Calculated properties

compound, space group, case, theory, remark, result, measured
lithium hexafluoroarsenate, "R3̄, No. 148", -, PET-OMAD-S (machine-learned potential), -, volume 12 Å³ per atom, -
Fe3Ag3Ga2, Pmmm, -, PBE, -, volume 15 Å³ per atom, -
Cd2HfTiO6, I4/m, -, vdW-DF-cx, doubtful: it includes the strain energy of another functional's geometry, formation energy -2.6 eV per atom, -
AuGaF₄, "Cmmm, No. 65", -, LDA, doubtful: the gap is so narrow that the bands may be inverted, mean electron effective mass 0.60 electron masses, -
rock-salt lanthanum antimonide, "Fm3̄m, No. 225", -, PET-MAD-S 1.6 (machine-learned potential), -, bulk modulus 47 GPa, "bulk modulus 71.5 GPa (powder, high-pressure X-ray diffraction)"
HfWSe₄, "Pc, No. 7", -, PET-MAD-S 1.6 (machine-learned potential), without LO-TO splitting, highest zone-center phonon frequency 266 cm⁻¹, -
Hf3Nb2Te10, P-3m1, -, PBE+D3(BJ), -, density 8.279 g/cm³; mean distance to the nearest neighbour 2.833 Å; lattice constant a 3.759 Å; lattice constant c 32.74 Å; mean distance from the Nb site to its 6 nearest neighbours 2.806 Å, -
In2BSb3, Imm2, -1.2% uniaxial strain along [001], PBE+D3(BJ), -, "density of states within about 0.2 eV of the Fermi level 0.082 states/eV per atom; energy relative to the unstrained cell 0.695 meV/atom; uniaxial stress, positive in tension -0.670 GPa", -